Simulation summary

1. Fe4Se3Te in Pmm2, -1% biaxial strain in the (001) plane: PBEsol total density of states (TDOS) at E_F 0.950 states/eV per atom, largest atomic spin magnetic moment 1.766 Bohr magnetons, ΔE vs. the undeformed cell 1.642 meV per atom, avg. in-plane stress (+ = tension) -1.819 GPa
2. ZrMoP in P-62m, -1.6% biaxial strain in the (0001) plane: PBEsol total density of states (TDOS) at E_F 0.486 states/eV per atom, ΔE vs. the undeformed cell 10.73 meV per atom, avg. in-plane stress (+ = tension) -6.785 GPa
3. VS2 in P-3m1, +1.2% biaxial strain in the (0001) plane: LDA total density of states (TDOS) at E_F 0.748 states/eV per atom, average Fermi velocity 3.295 10⁵ m/s, avg. in-plane stress (+ = tension) 2.783 GPa
4. AlGaNP in #25, +0.5% uniaxial deformation along [100]: TPSS total density of states (TDOS) at E_F 0.022 states/eV per atom
5. TaBiPb₂O₆ in #123: r²SCAN total density of states (TDOS) at E_F 0.171 states/eV per atom
6. RhRu in #10: rev-vdW-DF2 total density of states (TDOS) at E_F 1.093 states/eV per atom
7. Ti₂FeS₂Se₂ in #12: revPBE total density of states (TDOS) at E_F 0.522 states/eV per atom
8. rock-salt TbAs, -2.25% biaxial strain parallel to (001): PBEsol total density of states (TDOS) at E_F 2.712 states/eV per atom, average Fermi velocity 0.534 10⁵ m/s, degree of spin polarisation around E_F -94.93 %, largest atomic spin magnetic moment 5.816 Bohr magnetons, ΔE vs. the undeformed cell 17.24 meV per atom, avg. in-plane stress (+ = tension) -5.183 GPa [observed: unstrained TbAs (Fm-3m): ordered moment 7.7 μB (for Tb, at a low temperature, by neutron diffraction)]
9. CuNi in #141: WC total density of states (TDOS) at E_F 1.007 states/eV per atom, average Fermi velocity 1.968 10⁵ m/s
10. NbSiC₂ in #115: LDA total density of states (TDOS) at E_F 0.658 states/eV per atom, average Fermi velocity 3.440 10⁵ m/s
11. EuPtAlGe2 in Imm2: r²SCAN total density of states (TDOS) at E_F 0.430 states/eV per atom, degree of spin polarisation around E_F 34.44 %, largest atomic spin magnetic moment 6.739 Bohr magnetons
12. VSe₂ in #164: PBE+D3(BJ) (remark: not the ground state; doubtful) total density of states (TDOS) at E_F 0.624 states/eV per atom, average Fermi velocity 3.463 10⁵ m/s
13. WTaGe₂Si₂ in #8: rSCAN total density of states (TDOS) at E_F 0.234 states/eV per atom
14. Mn₂SrBaO₆ in #123: PBEsol (remark: not the ground state) total density of states (TDOS) at E_F 0.343 states/eV per atom, degree of spin polarisation around E_F 99.99 %, largest atomic spin magnetic moment 2.648 Bohr magnetons
15. WSeO6 in P4/mmm, at 3 GPa: PBE total density of states (TDOS) at E_F 0.555 states/eV per atom
16. fluorite-type NiSi₂: r²SCAN total density of states (TDOS) at E_F 0.268 states/eV per atom, average Fermi velocity 6.619 10⁵ m/s
17. rock-salt ZrN in Fm-3m: PBE total density of states (TDOS) at E_F 0.329 states/eV per atom, average Fermi velocity 10.37 10⁵ m/s
18. CuAsH₄ in #65: PBE total density of states (TDOS) at E_F 0.169 states/eV per atom
19. V₂YRbO₆ in #123: r²SCAN total density of states (TDOS) at E_F 0.275 states/eV per atom, degree of spin polarisation around E_F 100 %, largest atomic spin magnetic moment 0.845 Bohr magnetons
20. Sn4S2TeSe in Pm, on the lattice of Ge4S2TeSe: LDA total density of states (TDOS) at E_F 0.050 states/eV per atom
21. W3Co3Ge2Si in P-6: revPBE total density of states (TDOS) at E_F 0.982 states/eV per atom
22. VN in Fm-3m, at 9 GPa: LAK total density of states (TDOS) at E_F 0.846 states/eV per atom, average Fermi velocity 4.372 10⁵ m/s
23. TaO₂, nanosheet: PBEsol total density of states (TDOS) at E_F 0.646 states/eV per atom
24. Al₃MnO₆ in #146: PBE total density of states (TDOS) at E_F 0.528 states/eV per atom, degree of spin polarisation around E_F 100 %, largest atomic spin magnetic moment 3.570 Bohr magnetons